MACE-MPA-0 (machine-learned potential) gives ordered PbHf₀.₅Zr₀.₅O₃ (space group R3m, rhombohedral) an E_f of -2.66 eV per atom.

As measured, Rb (Im-3m) has a volume of 88.56 Å³/atom (90 K, diffraction). PET-OMat-S (machine-learned potential) predicts that Rb (space group Fm-3m) has a volume per atom of 91.4 Å^3/atom.